DFT results

Calculations on Si3GeN4SeO in P1, #1 (P1 site ordering, fraction of unlike pairs = 46%) with DFT-HSE06 yield a calculated band gap of 4.92 eV. With HSE06@PBE, we obtain for Hf3ZrO8 in I-42m a calculated band gap of 6.41 eV. With DFT-r2SCAN, we obtain for VO2 (vanadium oxide) in Fm-3m, #225 a calculated band gap of 0.00 eV. As measured, VO2 (phase not stated) has an optical gap of 0.6 eV (semiconducting low-temperature phase, approximate, gradual absorption edge, optical absorption). With DFT-PBEsol, we obtain for Si2Bi3PO14 in P1 a calculated band gap of 0.54 eV. Calculations on LiAgCl2 (lithium silver chloride) in P4/mmm, #123 with TPSS yield a calculated band gap of 1.54 eV. Calculations on SnPtS2Se2 in P3m1 with DFT-HSE06 yield a calculated band gap of 0.47 eV. With GW (G0W0@PBE), we obtain for Ga4SeS3 in P3m1, #156 (-0.8% (0001) biaxial strain) a calculated band gap of 2.29 eV. With DFT-PBE, we obtain for CdCoO3 (cadmium cobalt oxide) in P4/mmm, #123 (at p = 2 GPa) a calculated band gap of 0.00 eV. With DFT-PBEsol, we obtain for ScPb2AsO6 in P4/mmm a calculated band gap of 0.00 eV. With DFT-HSE06, we obtain for ZrSe2 (zirconium selenide) in P-3m1, #164 (remark: doubtful: the step to a band edge, which was taken from another method's bands, may not hold here) a calculated band gap of 0.62 eV. When ZrSe2 (P-3m1) is measured, the band gap is 1.18 eV. With DFT-r2SCAN, we obtain for Ca2NH in P-3m1, #164 (uniaxial [0001] strain of -2%) a calculated band gap of 1.86 eV. Calculations on Sb2Se2Te in R-3m, #166 (+3% (0001) biaxial strain) with GW (G0W0@PBE) yield a calculated band gap of 0.25 eV. With DFT-HSE06, we obtain for PbGeSi14 in P-42m, #111 a calculated band gap of 0.54 eV. Calculations on In2AlN3 in P-3m1 (at 2 GPa) with DFT (LDA) yield a calculated band gap of 1.44 eV. Calculations on Sb3N5 in Cmcm, #63 (uniaxial [001] strain of -1.2%) with AM05 yield a calculated band gap of 0.24 eV. Calculations on Sr2HfSnO6 (strontium hafnium tin oxide) in Fm-3m, #225 with PBE0@PBE yield a calculated band gap of 6.54 eV.